Calculated properties

ZnLuNi (space group P-62m) / SevenNet-l3i5 (machine-learned potential) / c44: 33.78 GPa / ν (Hill average): 0.414 / longitudinal acoustic velocity (polycrystalline average): 3.421 km s⁻¹ / aggregate shear-wave velocity VS: 1.311 km s⁻¹ / Debye temperature from elastic constants: 171.3 K
SrCa2In2As4 (space group C2/m) / TM (remark: doubtful: it includes the strain energy of another functional's geometry) / formation energy: -0.80 eV per atom
CdIn2SnO6 (space group R3) / RS-DDH / calculated Eg: 3.05 eV
ordered GaSe0.75S0.25 (space group P63mc), +2.4% biaxial strain in the (0001) plane / r2SCAN+D3(BJ) / mean atomic volume: 24.6 A^3/atom
mercury selenide (space group Pnma), -2.25% biaxial strain in the (100) plane, other dimensions held / PET-OMAD-S+D3(BJ) (machine-learned potential) (remark: doubtful: it relaxed to a cell whose proportions differ from the given one's by over 8%) / energy difference ΔE with respect to the unstrained lattice: 8.001 meV atom⁻¹ / half-trace of the in-plane stress tensor (compression negative): -2.412 GPa
L10 NiPt (space group P4/mmm) / PET-OMat-S (machine-learned potential) (remark: without LO-TO splitting) / maximum zone-center phonon frequency (no LO-TO splitting): 236 cm⁻¹
GaInCuNaTe4 (space group I-4) / r2SCAN / mean atomic volume: 32.2 A^3/atom
MnTiNbAu (space group P4mm) / AM05 (remark: doubtful: it includes the strain energy of another functional's geometry) / formation energy: -0.12 eV per atom
LaNa2CsI6 (space group R3) / HLE17 (remark: doubtful) / directional harmonic mean hole mass ⟨1/mh*⟩⁻¹: 3.160 m₀
Li2LaScTe4 (space group P2/m) / PET-MAD-S 1.6 (machine-learned potential) (remark: without LO-TO splitting) / maximum zone-center phonon frequency (no LO-TO splitting): 249 cm⁻¹
TiGaAl3O8 (space group Cm) / PBEsol / static dielectric constant ε0: 29.2
antiperovskite InSc3N, -1% uniaxial strain along [111] / PBEsol / mean atomic volume: 17.1 A^3/atom [observed: unstrained InSc3N (Pm-3m): volume = 17.60 Å³/atom (diffraction)]